barium dititanate (BaTi2O5) (Pnma, #62), (100) biaxial strain, ε = +1.5%; HSE06; calculated energy band gap 4.41 eV; vs experimental value: BaTi2O5 (C2): optical gap = 3.4 eV (roughly, at an unstated temperature, from the optical absorption edge, on a single crystal)
Al2TeSe, 2D form; HSEsol (remark: doubtful); ionization potential (IP) 5.87 eV
C12H12N2Te2 (P-1, #2), +1.5% uniaxial strain parallel to [001]; rVV10; CBM effective mass 0.92 m0
Ni4AgCu (Amm2, #38); PET-OMat-S (machine-learned potential); heat of formation 0.17 eV atom⁻¹
YTaN2O (Fmmm, #69); MACE-MPA-0 (machine-learned potential); heat of formation -1.93 eV atom⁻¹
C6H16O14 (P-1, #2), P = 2 GPa; rVV10; orientationally averaged effective hole mass (harmonic average) 1.916 m0
KCu2PSe4 (I222, #23); rSCAN (remark: doubtful: it includes the strain energy of another functional's geometry); heat of formation -0.43 eV atom⁻¹
Sr2Au2PAs (P-6m2, #187), +1.2% uniaxial strain parallel to [11-20]; WC; energy relative to the unstrained structure 1.283 meV atom⁻¹; σ (uniaxial, tension positive) 1.500 GPa
Ge5Si4C3 (Pm, #6), +1.8% shear, axes [001] and [010]; r2SCAN; DOS within ~0.4 eV of E_F 0.069 states/eV per atom; energy relative to the unstrained structure 1.243 meV atom⁻¹; stress in shear 1.354 GPa
wurtzite-derived Mg2PN3; HSE06; longest P bond length in the first coordination shell 1.684 Å
Ag2Al (Pnma, #62); PBEsol; volume per atom 16.1 Å³/atom
MnCu14Ge (P4/mmm, #123); PBEsol; B_0 158 GPa
CaRuO4 (I41/amd, #141), (001) biaxial strain, ε = -3%; MACE-MPA-0 (machine-learned potential); volume per atom 14.8 Å³/atom
Ru7Sn3 (C2/m); PET-OMAD-S (machine-learned potential) (remark: without LO-TO splitting); highest Γ-point phonon frequency 231 cm⁻¹
Rb3SiH7 (P4/mbm, #127); r2SCAN; volumetric mass density 2.779 g/cm³; mean nearest-neighbour (NN) spacing 2.064 Å; cell length a 7.771 Å; c-axis lattice parameter 5.771 Å; d_avg (Rb site to first-shell neighbours) 2.901 Å
Mg2Ga (Pnma); r²SCAN+rVV10; DOS within ~0.4 eV of E_F 0.287 states/eV per atom